Computed values

Formula  Space group  System  Functional  Remark  Cell volume per atom [Å^3/atom]  expt.
YScInN3  I4mm  -  PET-OMat-S (machine-learned potential)  -  13.2  -
MgCd2ZnO4  Cm  at 10 GPa  DFT (PBEsol)  -  12.9  -
Hf3Cu4Ge2  P-62m  +1.2% uniaxial strain along [11-20]  DFT-LDA  -  14.8  -
Fe2Co  R32  -1.5% biaxial strain in the (0001) plane  PET-MAD-S 1.6 (machine-learned potential)  -  9.6  -
SnGePb  Imm2  -  DFT (PBEsol)  -  32.4  -
SnPb2Se2Te  P-3m1  -  SevenNet-l3i5 (machine-learned potential)  -  30.9  -
LiInPtSn  F-43m  -  WC  -  18.0  -
HfSiC2  R3m  +2.25% biaxial strain in the (0001) plane  PET-OMat-S (machine-learned potential)  -  13.8  -
ZrCo3Si7  R-3c  -  DFT (PBE)  -  13.1  -
TaNiSi  F-43m  -  DFT (PBE)  -  15.2  -
Li4OS  P-43m  -  DFT (PBE)  -  17.3  -
Nb3SnS8  R3m  -  PBE+D3(BJ)  -  19.5  -
Nb4VC2N3  Cm  -  PET-OMat-S (machine-learned potential)  -  10.8  -
silicon tetrabromide (SiBr4)  P2_1/c  +0.75% uniaxial strain along [001]  DFT-LDA  -  30.1  unstrained SiBr4 (P21/c): volume 33.91 Å³/atom (147 K, diffraction)
CuPt-ordered In0.5Ga0.5P  R3m  -  GFN1-xTB (tight binding)  -  24.1  -
lanthanum pentaphosphide (LaP5)  P2_1/m  -  MACE-MPA-0+D3(BJ) (machine-learned potential)  doubtful: it relaxed to a cell whose proportions differ from the given one's by over 8%  19.1  -